Simulation summary

Compound, Symmetry, Case, experimental value, Method, Remark, Result
CsIF, "I4/mmm, #139", -, -, r2SCAN+rVV10, -, volume 33.2 Å³ per atom
W2Rh2CoAl5, P1, P1 order, -, r2SCAN, -, density 9.222 g/cm³; mean distance to the nearest neighbour 2.506 Å; lattice constant a 6.736 Å; lattice constant b 6.736 Å; lattice constant c 6.854 Å
MnFeSn, "Pnma, #62", -, -, r2SCAN, -, density of states within about 0.4 eV of the Fermi level 0.536 states/eV per atom; spin polarisation near the Fermi level -27.41 %; largest spin moment on one atom 3.350 μB
YCr2AlO6, "R3, #146", R3 order with 50% unlike pairs, -, HSEsol, not the ground state; doubtful: it includes the strain energy of another functional's geometry, energy relative to the R3 order with 100% unlike pairs -12.03 meV/atom
C9H3BCl4F2N2, "P-1, #2", -, "volume 13.74 Å³/atom (90 K, diffraction)", PET-OMAD-S+D3(BJ) (machine-learned potential), -, volume 13.3 Å³ per atom
Co4PtNi, "Pmm2, #25", -, -, r2SCAN, -, net magnetic moment 1.44 μB per atom
WMo2Co, "R-3m, #166", -, -, r2SCAN, -, formation energy 0.42 eV per atom
Mo3RuIrPt, "Amm2, #38", -, -, revTPSS, doubtful: it includes the strain energy of another functional's geometry, formation energy -0.12 eV per atom
Li3VO4, C2/m, on the lattice of Li3NbO4, -, MACE-MPA-0+D3(BJ) (machine-learned potential), -, shear modulus (Hill average) 48.94 GPa; Young's modulus (Hill average) 118.5 GPa; Poisson's ratio (Hill average) 0.211; longitudinal speed of sound in a polycrystal 6.664 km/s; transverse speed of sound in a polycrystal 4.034 km/s; elastic Debye temperature 629.7 K
Heusler VCo2Sn, -, -, -, RPA@PBEsol, doubtful: it includes the strain energy of another functional's geometry, formation energy -0.12 eV per atom
scheelite LuNbO4, I41/a, -, -, PBEsol, doubtful, mean electron effective mass 2.11 electron masses
YSiO, R-3m, -, -, SevenNet-0 (machine-learned potential), -, formation energy -2.16 eV per atom
Ti3SeTe5, "P3m1, #156", +1.5% shear strain between [1-100] and [11-20], -, HSE06+D3(BJ), -, density of states within about 0.2 eV of the Fermi level 0.254 states/eV per atom
Gd3Pb7, "Cmmm, #65", -, -, r2SCAN, -, lowest optical phonon at the zone centre (negative if imaginary) 26.25 cm⁻¹
LaLuAl2O6, P4/mmm, -, -, SCAN0, -, calculated smallest direct gap 6.289 eV
MgNi4Sb2, "R-3m, #166", -, -, MACE-MPA-0 (machine-learned potential), doubtful: it relaxed to a cell whose proportions differ from the given one's by over 8%, formation energy -0.12 eV per atom
MgSn4Se5, I4/m, -, -, SOGGA, -, bulk modulus 56 GPa
GdAgAl4Ge2, "R-3m, #166", -, -, PBEsol, -, density 5.461 g/cm³; mean distance to the nearest neighbour 2.617 Å; lattice constant a 4.206 Å; lattice constant c 30.86 Å; mean distance from the Ag site to its 8 nearest neighbours 2.572 Å
Zr2GeBiTe2, P-4m2, -, -, rev-vdW-DF2, -, volume 24.0 Å³ per atom
Pu2Pt2Pb, "P4/mbm, #127", -, -, PET-OMat-S (machine-learned potential), without LO-TO splitting, highest zone-center phonon frequency 126 cm⁻¹
Mg3Y2LuN3O3, C2/m, -, -, HSE06, -, mean electron effective mass 0.30 electron masses
L10 NiPt, "P4/mmm, #123", +2.4% biaxial strain in the (100) plane, -, PBEsol, -, lattice constant c 3.662 Å; density 15.93 g/cm³; mean distance to the nearest neighbour 2.633 Å; shortest distance from Ni to its first shell of neighbours 2.633 Å; longest distance from Ni to its first shell of neighbours 2.744 Å; strain normal to the (100) plane -1.734 %
Y4Ir3Au, "P4/mmm, #123", -, -, PET-OMat-S (machine-learned potential), without LO-TO splitting, highest zone-center phonon frequency 221 cm⁻¹
HfNiGa2, "Cmcm, #63", -, -, SevenNet-0 (machine-learned potential), without LO-TO splitting, highest zone-center phonon frequency 237 cm⁻¹
TiSiO4, "Pmmm, #47", -3% biaxial strain in the (001) plane, -, PBEsol, -, "energy relative to the unstrained cell 39.45 meV/atom; mean in-plane stress, positive in tension -23.93 GPa"
Fe5CoNi2, "I4/mmm, #139", -1% biaxial strain in the (001) plane, -, PBEsol, -, "density of states within about 0.2 eV of the Fermi level 0.858 states/eV per atom; spin polarisation near the Fermi level -29.52 %; largest spin moment on one atom 2.555 μB; mean in-plane stress, positive in tension -3.074 GPa"
Y3Pd2Al, P4/mmm, -, -, r2SCAN, -, calculated band gap 0.00 eV
ordered CuVSe1.5S1.5, "Pm, #6", -1.5% uniaxial strain along [001], -, r2SCAN+D3(BJ), -, lattice constant a 6.549 Å; lattice constant b 3.300 Å; lattice constant c 8.744 Å; density 5.282 g/cm³; mean distance to the nearest neighbour 2.351 Å; shortest distance from S to its first shell of neighbours 2.280 Å
honeycomb layered Na3SbCo2O6, -, spins up-up-down, "Na3SbCo2O6 (C2/m): ordered moment 1.79 μB (for Co, 1.5 K, neutron powder diffraction)", PBEsol, -, density of states within about 0.4 eV of the Fermi level 0.481 states/eV per atom; spin polarisation near the Fermi level -30.92 %; largest spin moment on one atom 2.549 μB; energy relative to the parallel start -0.471 meV per Co atom
C15 NpNi2, -, -, -, LDA, -, calculated band gap 0.00 eV
MoZrSnSe6, "P312, #149", -, -, r2SCAN+rVV10, -, formation energy -0.74 eV per atom
Pd4Cd3Al, "I4/mmm, #139", -, -, optPBE-vdW, -, volume 17.0 Å³ per atom